First-principles data

GFN1-xTB (tight binding) run on Ga5P4Sb (space group R3m) finished: volume = 24 Å³ per atom
PET-OMAD-S (machine-learned potential) run on Ta4Nb2Zr2SiGe3 (space group I4mm), +0.8% uniaxial strain along [001] finished: volume = 18 Å³ per atom
rigid-ion Morse (force field) run on Sc2Sr2O5 (space group P4/mmm), -1.5% biaxial strain in the (100) plane finished: volume = 15 Å³ per atom
SevenNet-0 (machine-learned potential) run on PbCu4SiS4Se2 (space group Cm), -1.2% biaxial strain in the (001) plane finished: volume = 21 Å³ per atom
r²SCAN+rVV10 run on MgCd2Sn3O6 (space group P4mm) finished: volume = 17 Å³ per atom
rev-vdW-DF2 run on InLaCa2S4 (space group P2/m), +2.4% biaxial strain in the (001) plane finished: volume = 26 Å³ per atom
WC run on Bi2Sr5OSe (space group P4/mmm) finished: volume = 31 Å³ per atom
PBEsol run on LaNaK2F6 (space group I4/m), +0.75% biaxial strain in the (001) plane finished: volume = 18 Å³ per atom
LDA run on Ni9Co2Fe (space group P4/mmm) finished: volume = 10 Å³ per atom
MACE-MPA-0 (machine-learned potential) run on ScHfCoNi (space group F-43m) finished: volume = 16 Å³ per atom
TPSS run on ZrTi2NiSi4 (space group Pm), -3.6% biaxial strain in the (001) plane finished: volume = 15 Å³ per atom
r²SCAN+D3(BJ)-ATM run on IrSnSe4 (space group P2/m) finished: volume = 22 Å³ per atom
CHGNet 0.3.0 (machine-learned potential) run on Ba2HfSTe2Se (space group Immm), +0.8% biaxial strain in the (010) plane finished: volume = 34 Å³ per atom
PBEsol run on AuCdF5 (space group P-1), -2.25% biaxial strain in the (001) plane finished: volume = 16 Å³ per atom
EAM (force field) run on MoNi7 (space group P-6m2), -0.5% biaxial strain in the (0001) plane finished: volume = 11 Å³ per atom
r2SCAN run on willemite-II Si3N4 (space group I-43d), +1% biaxial strain in the (001) plane finished: volume = 10 Å³ per atom [measured: unstrained Si3N4 (P63/m): volume 10.42 Å³/atom (diffraction)]
rVV10 run on In2Bi2Te3S3 (space group Pm) finished: volume = 30 Å³ per atom
PET-OMat-S (machine-learned potential) run on Zr6TiSc (space group P-6m2) finished: volume = 23 Å³ per atom
r2SCAN run on Pb2RhHf6 (space group P-62m) finished: volume = 22 Å³ per atom
HSE06 run on ZnBa2SeO6 (space group R-3m) finished: volume = 13 Å³ per atom
r²SCAN+D3(BJ) run on As2S2Se (space group R-3m) finished: volume = 21 Å³ per atom
r²SCAN+D3(BJ)-ATM+SOC run on Ir2Nb3Ti3 (space group Pmm2) finished: volume = 16 Å³ per atom
PBEsol run on zinc(II) selenide (space group P42/mnm), -1.5% biaxial strain in the (100) plane finished: volume = 23 Å³ per atom [measured: unstrained ZnSe (F-43m): volume 22.55 Å³/atom (diffraction)]
HSE06 run on Cd4SnSiO8 (space group P3m1) finished: volume = 14 Å³ per atom
PET-MAD-S 1.6 (machine-learned potential) run on Ga5NiLu (space group P4/mmm), +4.5% biaxial strain in the (001) plane finished: volume = 18 Å³ per atom
PBEsol run on Al5Ga3N7P (space group P3m1) finished: volume = 12 Å³ per atom
PBEsol run on Ga2Al2BaO7 (space group P63/m) finished: volume = 12 Å³ per atom
PET-OMat-S (machine-learned potential) run on GaZnCo2Ir2Ti2 (space group P-4m2) finished: volume = 14 Å³ per atom
SevenNet-0 (machine-learned potential) run on Ni3PdCo3Fe7 (space group P4mm) finished: volume = 12 Å³ per atom
M06-SX run on B1 yttrium monoselenide finished: volume = 24 Å³ per atom [measured: volume 23.19 Å³/atom (diffraction)]
HSE06 run on AuHg4 (space group I4/mmm) finished: volume = 23 Å³ per atom
r²SCAN+D3(BJ) run on BeCdGeO4 (space group I-4) finished: volume = 12 Å³ per atom